Sb$_4$Te$_3$ (R$\bar{3}$m) by BLYP => calculated ε(lowest unoccupied) − ε(highest occupied) 0.000 eV
NaH$_2$I (P2$_1$/m), atomically thin sheet, 3 layers by HSE06+D3 (remark: doubtful: the cell may not be fully relaxed) => distance between the outermost atomic planes 27.27 angstrom, average layer-to-layer distance 9.554 angstrom
CuSbF6 (P-31c), Mg substituting for Cu, 1 in 6 by r2SCAN+D4 => density of states within about 0.4 eV of the Fermi energy 0.145 states/eV per atom
ordered GeSb$_2$Se$_{0.5}$Te$_{3.5}$ (Cm), Ti-for-Sb substitution (site 1 of 4), 1 in 12 by DFT-LDA => total spin magnetic moment of the cell 0.999 μB, largest local magnetic moment (spin contribution) 0.878 μB
Ta6Mo (R-3) by mBEEF => calculated band-gap energy 0.00 eV
InTl$_4$Br$_5$ (I4/m), (110) face, 14.6 Å film by HISS+SOC => valence band maximum below the vacuum level 5.70 eV
BiUTe (P4/nmm), neutral Bi on the U site, 24-atom cell by N12-SX => total spin magnetic moment of the cell 17.09 μB, largest local magnetic moment (spin contribution) 2.622 μB
Nb$_2$PtSe$_6$ (C2/m), neutral Se vacancy (site 1 of 3), 27-atom cell by r2SCAN+D3(BJ) => density of states within about 0.4 eV of the Fermi energy 0.296 states/eV per atom
NbIrCo4 (F-43m), Ni substituting for Co, 1 in 16 by r2SCAN meta-GGA => density of states within about 0.4 eV of the Fermi energy 0.957 states/eV per atom, DOS spin polarization near E$_F$ -56.86 %, total spin magnetic moment of the cell 28.26 μB, largest local magnetic moment (spin contribution) 1.938 μB
Mo$_5$VTi$_2$N$_4$ (Pmm2), neutral Ti vacancy (site 1 of 2), 24-atom cell by HSEsol => density of states within about 0.4 eV of the Fermi energy 0.405 states/eV per atom
mitrofanovite Pt$_3$Te$_4$ by AM05 => density of states within about 0.4 eV of the Fermi energy 0.345 states/eV per atom
zinc cyanamide (R$\bar{3}$m) by PET-MAD-S 1.6+D3(BJ) (machine-learned potential) => cell volume per atom 10.4 Å3/atom; vs measured: ZnCN2 (I-42d): volume = 13.16 Å³/atom (293 K, diffraction)